DFT results

GGA-PBEsol run on Be3ZnS2Se2 (No. 160) finished: formation energy = -0.84 eV per atom
revTPSS run on Pb2CdSn3Te6 (No. 123) (remark: doubtful: it includes the strain energy of another functional's geometry) finished: formation energy = -0.32 eV per atom
GGA-PBEsol run on RbYTe2 (P63/mmc) finished: formation energy = -1.39 eV per atom
GGA-PBEsol run on V2AlC MAX phase (P63/mmc) (remark: doubtful: it includes the strain energy of another functional's geometry) finished: formation energy = -0.55 eV per atom; vs experimental value: formation enthalpy = -188 kJ/mol, or -0.488 eV per atom (give or take 0.037, at 298 K, from a reaction's equilibrium temperature)
GGA-PBEsol run on GaAlP2 (P3m1) finished: formation energy = -0.49 eV per atom
PET-OMat-S (machine-learned potential) run on MoCo2 (No. 227) finished: formation energy = 0.03 eV per atom
PET-OMat-S (machine-learned potential) run on KSrAu2Al2 (No. 8) finished: formation energy = -0.35 eV per atom
rVV10 run on HgGe2Br6 (No. 164) finished: formation energy = -0.81 eV per atom
r²SCAN run on BaNb3O6 (R3m) finished: formation energy = -2.39 eV per atom
GGA-PBE run on ZrTi3Si2Ge2 (No. 6) finished: formation energy = -0.71 eV per atom
GGA-PBE run on ZnCo3C (No. 221) finished: formation energy = -0.01 eV per atom
GGA-PBEsol run on CdHgTe2 (R3m) finished: formation energy = -0.26 eV per atom